First-principles data

ThSe2Cl2 (space group C2/m) / MACE-MPA-0 (machine-learned potential) (remark: doubtful: it includes the strain energy of another functional's geometry) / formation energy -1.72 eV per atom
PtBiIn3 (space group Cm, #8) / r²SCAN+SOC / density of states within about 0.4 eV of the Fermi level 0.409 states/eV per atom
ReVS3Te (space group P3m1, #156), on the lattice of MoReS3Te / HSE06+D3(BJ) / density of states within about 0.2 eV of the Fermi level 0.333 states/eV per atom / spin polarisation near the Fermi level -30.07 % / largest spin moment on one atom 0.846 μB
Pd2TiMg (space group Fm-3m, #225) / rVV10 / volume 16.2 Å³ per atom
InY3 (space group P4/mmm, #123) / DFT (LDA) / volume 27.4 Å³ per atom
ordered In0.5Ga0.5N (space group R3m, #160) / DFT-HSE06 / computed band gap 1.26 eV [measured: In0.5Ga0.5N (alloy, wurtzite, P63mc): band gap = 1.75 eV (film, 295 K, optical absorption)]
Ga4PAsSb2 (space group I-4, #82) / BEEF-vdW / volume 26.2 Å³ per atom
Cu8Ru (space group I4/mmm, #139), at 9 GPa / DFT-PBEsol / volume 11.1 Å³ per atom
Au2K3I (space group P4/mmm, #123) / SevenNet-0 (machine-learned potential) (remark: without LO-TO splitting) / highest zone-center phonon frequency 123 cm⁻¹
TlAgTe (space group Cmcm, #63) / rMS-RPBEl / computed smallest direct gap 0.507 eV
Ni5Cr (space group P4/mmm, #123) / r²SCAN+rVV10 / density of states within about 0.2 eV of the Fermi level 1.139 states/eV per atom / spin polarisation near the Fermi level -37.26 % / largest spin moment on one atom 0.828 μB
AlZrN2 (space group I41/amd, #141), on the lattice of NbAlN2 / DFT-PBEsol / resistivity at 300 K 11.2 μΩ cm
Zn4Cd3S7 (space group R3m, #160) / DFT-PBEsol (remark: without LO-TO splitting) / highest zone-center phonon frequency 339 cm⁻¹
GaVO2 (space group R-3m, #166) / DFT-r2SCAN (remark: doubtful: the cells may be in different spin or electronic states, so their differences needn't come from the stated change) / density of states within about 0.2 eV of the Fermi level 0.657 states/eV per atom / mean Fermi velocity 2.888 10⁵ m/s
InTlSeCl6 (space group I-4, #82) / DFT-HSE06 / computed band gap 2.91 eV
InIrFeTi (space group F-43m, #216) / MACE-MPA-0 (machine-learned potential) / volume 15.4 Å³ per atom
AlAuPdMg2 (space group C2/c, #15) / LAK / density of states within about 0.4 eV of the Fermi level 0.326 states/eV per atom
Pt2HfTe6 (space group R-3, #148) / HSE06+D3(BJ) (remark: doubtful: it relaxed to a cell whose proportions differ from the given one's by over 8%) / computed band gap 0.00 eV
AgLi3Cl4 (space group R3m, #160) / DFT-r2SCAN / lowest optical phonon at the zone centre (negative if imaginary) 21.14 cm⁻¹
In5N4P (space group R3m, #160) / r²SCAN-L / volume 17.6 Å³ per atom
Ga3AuSc2 (space group P3m1, #156) / DFT-HSE06 / volume 18.4 Å³ per atom
AlGa2N3 (space group P3m1, #156) / MS-PBEl / volume 11.2 Å³ per atom
ordered Hf0.5Zr0.5Se2 (space group C2/m, #12) / rVV10 / lowest optical phonon at the zone centre (negative if imaginary) 53.75 cm⁻¹
PS2 (space group C2/m, #12) / r²SCAN+D3(BJ) / lowest optical phonon at the zone centre (negative if imaginary) -191.7 cm⁻¹
CaNi4O8 (space group R-3m), -1.5% uniaxial strain along [0001] / PET-OMat-S (machine-learned potential) / lowest optical phonon at the zone centre (negative if imaginary) 126.8 cm⁻¹
LaLuO3 (space group Pnma), +2% biaxial strain in the (001) plane, other dimensions held / DFT-PBEsol / energy relative to the unstrained cell 11.73 meV/atom / mean in-plane stress, positive in tension 6.253 GPa
RhRbO2 (space group R-3m, #166) / DFT-PBEsol (remark: doubtful: two programs disagree under PBEsol) / mean electron effective mass 1.64 electron masses
LaY (space group P-6m2, #187) / PET-OMat-S (machine-learned potential) / elastic constant C44 13.96 GPa / Poisson's ratio (Hill average) 0.298 / longitudinal speed of sound in a polycrystal 2.996 km/s / transverse speed of sound in a polycrystal 1.608 km/s / elastic Debye temperature 163.1 K
V2Fe (space group Cmcm) / DFT-PBEsol / bulk modulus 241 GPa
ordered CdS0.2Te0.8 (space group R3m, #160), +1.6% uniaxial strain along [1-100], other dimensions held / DFT-PBEsol / lowest optical phonon at the zone centre (negative if imaginary) 21.30 cm⁻¹
rock-salt LaAs (space group Fm-3m, #225) / PET-OMAD-S (machine-learned potential) / volume 28.9 Å³ per atom [measured: volume = 28.72 Å³/atom (diffraction)]
Zn5SSe3Te (space group R3m, #160) / DFT-PBEsol / mean electron effective mass 0.09 electron masses